Calculated properties

| compound | space group | case | theory | result | lab value |
|---|---|---|---|---|---|
| K2Ti(TeO3)3 | P63/m | - | r2SCAN | mass density 3.66 g/cm^3; energy relative to competing phases 77 meV/atom; cohesive energy (E_coh) 4.29 eV/atom | - |
| Na₅InS₄ | I4̄2d, #122 | - | r2SCAN | net spin moment 0.00 μB/atom | - |
| Nb2VAl | P42/mmc | - | r2SCAN | mass density 6.61 g/cm^3; energy relative to competing phases 85 meV/atom; cohesive energy (E_coh) 5.46 eV/atom; DOS at E_F 1.08 per eV per atom | - |
| Na2(NO2)(NO3) | P1 | - | r2SCAN | net spin moment 0.00 μB/atom | - |
| KAsTe₂ | C2/c, #15 | - | a learned potential, on a structure that the potential relaxed and DFT didn't | volume after relaxation with a machine-learning interatomic potential instead of DFT 36.99 Å^3/atom; formation energy from a machine-learning potential on its own relaxed structure without DFT relaxation -0.446 eV/atom; MLP-predicted formation energy with respect to competing phases for a structure relaxed by the MLP only, without DFT 70 meV/atom | - |
| MoReN₂F₄ | Imm2, #44 | - | r2SCAN+U | calculated smallest direct gap 0.97 eV | - |
| AgSH | P41 | - | HSE06 | calculated smallest direct gap 3.18 eV | - |
| Cs₄SnTe₂Se | Cm, #8 | - | r2SCAN+rVV10 | net spin moment 0.00 μB/atom | - |
| ytterbium dichloride | P6₃mc, #186 | - | r2SCAN+rVV10 | V/N 26.8 Å^3/atom | YbCl2 (Pbca): volume 25.61 Å³/atom (diffraction) |
| KCuMo₂O₈ | C2/m, #12 | - | r2SCAN | calculated smallest direct gap 1.02 eV | - |
| RbScSiO4 | P31c | - | r2SCAN | r2SCAN electronic dielectric constant 2.63 | - |
| FeMoO₄F | C2/c, #15 | - | PBE+U | E_f -2.03 eV/atom | - |
| Mg2NbNiB4 | R-3m | - | r2SCAN | V/N 10.9 Å^3/atom | - |
| Zn₂GaSe₂ | Pmm2, #25 | - | r2SCAN+rVV10 | net spin moment 0.00 μB/atom | - |
| CaRhIn₂ | Cmcm, #63 | - | r2SCAN | bulk modulus B 71 GPa | - |
| MnZnSn₂As₄ | I4̄, #82 | - | r2SCAN | V/N 25.9 Å^3/atom | - |
| LiBaSF | P4/nmm, #129 | - | HSE06 | calculated electronic band gap 4.62 eV | - |
| KCuF4 | I4/mcm | - | HSE06+D3 | E_f -2.00 eV/atom | - |
| PuAsSe | P4/nmm, #129 | - | r2SCAN | calculated electronic band gap 0.00 eV | - |
| Na₂PtH₄ | I4/mmm, #139 | - | r2SCAN | H Bader charge -0.35 e | - |
| CdZnCr₄Se₈ | F4̄3m, #216 | - | r2SCAN | V/N 21.7 Å^3/atom | - |
| K₃Mn₂P₂F | I4/mmm, #139 | transition: Néel | r2SCAN fit to orders | Weiss temperature θ from a fit to spin-configuration energies -2490 K | - |
| TlAgHgO₂ | C2/c, #15 | NSP calculation | r2SCAN+rVV10 | mass density 9.92 g/cm^3; cohesive energy (E_coh) 2.85 eV/atom | - |
| LaRhAsO | P4/nmm | - | PBE | mass density 7.51 g/cm^3; energy relative to competing phases -71 meV/atom; cohesive energy (E_coh) 5.99 eV/atom; DOS at E_F 0.61 per eV per atom | - |